First-principles data

DFT-PBEsol run on tetragonal ZrCu (P4/nmm) finished: density of states N(E) averaged over approximately EF ± 0.2 eV = 0.587 states/eV per atom, Fermi velocity averaged over the Fermi surface = 4.965 10⁵ m/s, isotropically averaged Drude plasma energy = 5.021 eV, ħω_p,ab = 5.256 eV, c-axis Drude plasma frequency = 4.515 eV, product of resistivity and electron mean free path, averaged over directions = 10.59 10⁻¹⁶ Ω m²
DFT-PBEsol run on rhombohedral RbLaSe2 (R-3m) finished: lowest zone-centre optic mode frequency (negative when imaginary) = 66.28 1/cm, average κL at room temperature = 2.468 W m-1 K-1, κ_lat ⊥ c at room temperature = 2.970 W m-1 K-1, c-axis component of the lattice thermal conductivity tensor at room temperature = 1.465 W m-1 K-1, isotopically pure lattice thermal conductivity κ_pure at room temperature, averaged over x, y and z = 2.495 W m-1 K-1
DFT-PBEsol run on rhombohedral Al4C3 (R-3m), +0.5% biaxial strain in the (0001) plane finished: cell volume per atom = 11.6 Å³ per atom [observed: unstrained Al4C3 (R-3m): volume = 11.42 Å³/atom (diffraction)]
PBE+D2 run on antifluorite Rb2Te (Fm-3m) finished: calculated minimum direct energy gap = 2.214 eV
DFT-PBEsol run on tetragonal NbAs (I41md), at p = 10 GPa finished: polycrystalline shear modulus in the Voigt-Reuss-Hill approximation = 105.5 GPa, E_Hill = 272.9 GPa, single-crystal elastic constant C11 = 346.2 GPa, single-crystal elastic constant C12 = 198.7 GPa, single-crystal elastic constant C13 = 159.4 GPa, single-crystal elastic constant C33 = 277.6 GPa
DFT-PBEsol run on scheelite-type PbMoO4 finished: bulk modulus K = 75 GPa [observed: bulk modulus = 64 GPa (scheelite, single crystal, single-crystal x-ray diffraction up to 4 GPa)]
DFT-PBEsol run on trigonal Ti2VCN2 (P3m1) finished: lowest zone-centre optic mode frequency (negative when imaginary) = 178.7 1/cm
RPBE run on rock salt TiC finished: density of states N(E) averaged over approximately EF ± 0.4 eV = 0.165 states/eV per atom, isotropically averaged Drude plasma energy = 3.578 eV, product of resistivity and electron mean free path, averaged over directions = 23.67 10⁻¹⁶ Ω m²
DFT (LDA) run on rock salt CaS (Fm-3m), at p = 1 GPa finished: calculated bandgap = 2.07 eV [observed: CaS (Fm-3m) at ambient pressure: band gap = 4.41 eV]
DFT-PBEsol run on cubic ordered Rb0.75K0.25H (Pm-3m) finished: formation energy = -0.19 eV per atom
PET-OMat-S (machine-learned potential) run on tetragonal InBN2 (P-4m2) finished: lowest zone-centre optic mode frequency (negative when imaginary) = 238.4 1/cm
PET-OMat-S (machine-learned potential) run on rhombohedral HfTiGe (R3m) finished: formation energy = -0.14 eV per atom
PET-OMat-S (machine-learned potential) run on rock salt PbSe (Fm-3m), +1.2% uniaxial deformation along [001] finished: strain energy = 1.304 meV/atom, uniaxial tensile stress (negative in compression) = 1.141 GPa
DFT-r2SCAN run on cubic Li2AuSn (F-43m), fixed Li2CuSn cell finished: density of states N(E) averaged over approximately EF ± 0.2 eV = 0.223 states/eV per atom, Fermi velocity averaged over the Fermi surface = 11.54 10⁵ m/s
r2SCAN+SOC run on hexagonal TiTaAg2 (P-6m2) (remark: doubtful: it includes the strain energy of another functional's geometry) finished: formation energy = 0.28 eV per atom
DFT-PBEsol run on zinc-blende BP (F-43m), +0.75% biaxial strain in the (110) plane finished: calculated bandgap = 1.06 eV [observed: unstrained BP (F-43m): band gap = 2.0 eV (298 K)]
DFT-HSE06 run on 2H-SiC (P63mc), started as wurtzite finished: calculated bandgap = 3.19 eV [observed: band gap = 3.2 eV (2H)]
SCAN run on tetragonal LiTlO2 (I41/amd), fixed LiScO2 cell finished: calculated bandgap = 0.00 eV
DFT-PBEsol run on L12 Ni3Ge (Pm-3m) finished: formation energy = -0.35 eV per atom [observed: formation enthalpy = -117 kJ/mol, or -0.303 eV/atom]
SevenNet-0+D3(BJ) (machine-learned potential) run on rhombohedral ordered Sc0.5Al0.5N (R3m), +0.5% uniaxial deformation along [1-100] finished: cell volume per atom = 12.2 Å³ per atom
DFT-PBEsol run on trigonal ordered Ga0.5Al0.5P (P3m1) finished: formation energy = -0.48 eV per atom
DFT-PBEsol run on tetragonal HfF2 (I4/mmm) finished: density of states N(E) averaged over approximately EF ± 0.2 eV = 0.543 states/eV per atom, Fermi velocity averaged over the Fermi surface = 3.739 10⁵ m/s, isotropically averaged Drude plasma energy = 4.431 eV, ħω_p,ab = 3.056 eV, c-axis Drude plasma frequency = 6.341 eV, product of resistivity and electron mean free path, averaged over directions = 10.79 10⁻¹⁶ Ω m²
PET-OMat-S (machine-learned potential) run on tetragonal NaMgGe (P4/nmm) finished: formation energy = -0.14 eV per atom
DFT-PBEsol run on rhombohedral Sb (R-3m), (0001)-plane biaxial strain: +2% (remark: doubtful) finished: isotropically averaged Drude plasma energy = 2.896 eV, ħω_p,ab = 3.227 eV, product of resistivity and electron mean free path, averaged over directions = 58.86 10⁻¹⁶ Ω m², product of resistivity and electron mean free path in the ab plane = 50.19 10⁻¹⁶ Ω m², out-of-plane (c-axis) ρλ product = 89.93 10⁻¹⁶ Ω m²